{"formula": "LiSn2Sb2", "sg": "R-3m", "xc": "vdW-DF-cx", "density [g/cm3]": 6.02, "N(E_F) [per eV per atom]": 0.39}
{"formula": "WO3", "sg": "P21/c", "xc": "HSE06 hybrid DFT", "calculated minimum vertical gap between the valence and conduction bands [eV]": 3.24, "expt.": "WO3 (monoclinic, P21/c): band gap 2.8 eV"}
{"formula": "HeCa2Si", "sg": "Fm-3m", "xc": "HSE06 hybrid DFT", "atomic volume [Å³ per atom]": 24}
{"formula": "Na3(SeO3)F", "sg": "R3m", "xc": "r2SCAN, for one domain at 0 K", "unsigned longitudinal piezoelectric modulus d in the c direction [pC/N]": 6.0}
{"formula": "Zr2B", "sg": "R-3m", "xc": "r2SCAN meta-GGA", "density [g/cm3]": 6.28, "energy above the convex hull of competing phases [meV atom⁻¹]": 32, "E_coh [eV atom⁻¹]": 6.36, "N(E_F) [per eV per atom]": 0.53}
{"formula": "double perovskite Ba2ScNbO6", "sg": "Fm-3m", "xc": "r2SCAN+rVV10", "calculated energy gap [eV]": 3.2}
{"formula": "NaPt3AlGe", "sg": "Imm2", "xc": "r2SCAN, for the best-conducting or the mean polarisation", "lowest plasmon energy ħω_p (highest-conductivity or averaged polarization) [eV]": 17.13}
{"formula": "MgSb2O4", "sg": "P42/mbc", "xc": "r2SCAN meta-GGA", "ΔE_f [eV atom⁻¹]": -1.9}
{"formula": "delta-aluminum oxide hydroxide", "sg": "Pmn21", "xc": "r2SCAN meta-GGA", "density [g/cm3]": 3.53, "energy above the convex hull of competing phases [meV atom⁻¹]": 19, "expt.": "density 3.533 g/cm³ (δ)"}
{"formula": "ordered Sr0.5Ca0.5SiN2", "sg": "I-4", "case": "gap: HSE06, wavelength: 589, thickness: 500", "xc": "r2SCAN meta-GGA", "calculated E_P at the smallest direct gap [eV]": 0.51}
{"formula": "BaPtSb", "sg": "P-6m2", "xc": "GGA-PBEsol", "logarithmic average phonon frequency ω_log with spin-orbit coupling [meV]": 7.0, "defect-free London length λ_L with spin-orbit effects included [nm]": 65, "superconducting coherence length in the clean limit, including spin-orbit coupling [nm]": 99, "Fermi-surface variation of the superconducting energy gap Δ, spin-orbit interaction included [%]": 40, "λ_ep⟨(ħω)²⟩ including spin–orbit effects [meV²]": 67}
{"formula": "TlBa2YCu2O7", "sg": "P4/mmm", "xc": "r2SCAN+rVV10", "largest atom-resolved magnetic moment [μ_B]": 0.49, "net magnetization [T]": 0.00, "FM stabilisation energy against the most favourable competing order [meV per magnetic atom]": -56, "expt.": "ordered moment 0.52 μB (powder, for Cu, neutron diffraction)"}
{"formula": "CaAuBi", "sg": "P63/mmc", "xc": "r2SCAN meta-GGA", "atomic volume [Å³ per atom]": 27, "expt.": "CaAuBi (F-43m): volume 26.80 Å³/atom (diffraction)"}
{"formula": "MgBe2V2O8", "sg": "P-3", "xc": "r2SCAN meta-GGA", "atomic volume [Å³ per atom]": 11}
{"formula": "BaNbO2N", "sg": "Pmma", "xc": "HSE06 hybrid DFT", "calculated minimum vertical gap between the valence and conduction bands [eV]": 1.13, "density [g/cm3]": 6.67}
{"formula": "NaNbS2", "sg": "P63/mmc", "xc": "HSE06 hybrid DFT", "calculated minimum vertical gap between the valence and conduction bands [eV]": 1.77}